{"compound": "rock-salt PbTe", "space_group": "Fm-3m", "method": "MACE-MPA-0 (machine-learned potential)", "V/N [Å^3/atom]": 35.4, "experimental value": "volume 33.36 Å³/atom (120 K, diffraction)"}
{"compound": "LiAg", "space_group": "P63/mmc", "method": "GGA-PBE", "V/N [Å^3/atom]": 16.6, "experimental value": "LiAg (Pm-3m): volume 15.90 Å³/atom (diffraction)"}
{"compound": "Mg6SiGe2", "space_group": "Immm", "method": "TPSS", "V/N [Å^3/atom]": 21.8}
{"compound": "2H-WSSe", "method": "r2SCAN+D3(BJ)", "V/N [Å^3/atom]": 19.2}